DFT results

[PET-OMat-S (machine-learned potential)] NiCuBi₂ intermetallic (space group P3̄m1): lowest optical phonon frequency at Γ (imaginary shown as negative) = 77.88 cm-1
[PBEsol] CaSn2 (space group P-3m1), +3% uniaxial strain along [11-20]: cell volume per atom = 29.5 Å³/atom
[PBEsol] CsNaCrCl₆ (cesium sodium chromium chloride) (space group P312): elastic tensor component C44 = 6.00 GPa, maximum spin magnetic moment on a single atom = 1.981 μB
[LDA] CoNi₄ intermetallic (space group Immm): net spin moment = 0.81 μB per atom
[HSE06] Zr3MnO (space group Pm-3m), -3% uniaxial strain along [110]: net spin moment = 0.63 μB per atom
[SevenNet-0+D3(BJ) (machine-learned potential)] Hf₂SnS₅Se (space group P3m1): formation enthalpy = -1.25 eV per atom
[TASK] AlAsO₄ (space group Cmmm): calculated lowest direct band-gap energy E_dir = 3.000 eV
[PBEsol] BaSr₂Hf₃O₉ (barium strontium hafnium oxide) (space group P4/mmm): calculated band gap E_g = 3.65 eV
[r2SCAN+rVV10] La2NiO2 (space group I4/mmm): cell volume per atom = 20.0 Å³/atom
[r2SCAN+D4] ordered In₀.₆Al₀.₄As (space group I4̄m2): cell volume per atom = 25.8 Å³/atom
[PET-MAD-S 1.6 (machine-learned potential)] CaPdTe (calcium palladium telluride) (space group P6̄m2): lowest optical phonon frequency at Γ (imaginary shown as negative) = 68.12 cm-1
[CAM-B3LYP] CsSnGaF₆ (cesium tin gallium fluoride) (space group P1), uniaxial strain ∥ [001]: -1.2% (remark: doubtful: this method may have relaxed the cell to another structure than the given one; without LO-TO splitting): top zone-centre optical mode = 575 cm-1
[r2SCAN+SOC] ordered Ti₂Mo₀.₅W₀.₅Al₃ (space group C2/m), uniaxial strain ∥ [010]: +0.8%: cell volume per atom = 15.7 Å³/atom
[AM05] NiSi (nickel silicide) (space group Pmmn), [010]–[100] shear strain: +1.5%: density of electronic states g(E) within roughly 0.2 eV on either side of the Fermi level = 0.280 states/eV per atom, avg. Fermi velocity v_F = 5.746 10⁵ m/s
[optPBE-vdW] Ti₂NbGe₂Si₄ (space group C222): cell volume per atom = 15.2 Å³/atom
[r2SCAN+D4] CdS (space group P42/mnm), -1.2% uniaxial strain along [110] (remark: without LO-TO splitting): top zone-centre optical mode = 318 cm-1; vs lab value: CdS (F-43m): highest zone-centre phonon 246 cm⁻¹ (film, 4.1 nm, 100 K, in situ resonant Raman)